Simulation summary

- Cs5AgBr4 [I4/mmm]: GGA-PBEsol volume per atom 47 Å³ per atom
- SrPdIn [Pnma, No. 62]: SevenNet-l3i5 (machine-learned potential) volume per atom 26 Å³ per atom
- Zn2GeO4 (zinc orthogermanate) [I-42d, No. 122]: r²SCAN volume per atom 12 Å³ per atom; vs experiment: Zn2GeO4 (R-3): volume = 13.41 Å³/atom (diffraction)
- TaAgS2 [P63/mmc, No. 194]: GGA-PBEsol volume per atom 18 Å³ per atom
- Pd3Ag [P63/mmc]: SOGGA volume per atom 15 Å³ per atom
- Nb3Fe [P4/mmm, No. 123]: GGA-PBEsol volume per atom 16 Å³ per atom
- Pt2Ag7 [P-62m]: EAM (force field) volume per atom 16 Å³ per atom
- Ga4InAsP4 [C2]: r²SCAN volume per atom 22 Å³ per atom
- In2Al2Ga2Te5Se [Cm, No. 8]: r²SCAN+D3(BJ) volume per atom 32 Å³ per atom
- Zr4AsSe3S2 [C2/m, No. 12]: SevenNet-0 (machine-learned potential) volume per atom 23 Å³ per atom
- Sc3S2 [R-3c, No. 167]: SevenNet-0 (machine-learned potential) volume per atom 20 Å³ per atom
- VNi2Zn [Cmmm, No. 65]: HSE volume per atom 12 Å³ per atom
- AgCd2GaTe4 [Pm]: LDA+U volume per atom 31 Å³ per atom
- Al4HfZr2C6 [R-3m]: r²SCAN volume per atom 12 Å³ per atom
- ordered ZrSe0.75Te1.25 [Pm, No. 6]: r²SCAN+D3(BJ) volume per atom 29 Å³ per atom
- Ba3PtPd4Au4 [P2, No. 3]: r²SCAN+rVV10 volume per atom 21 Å³ per atom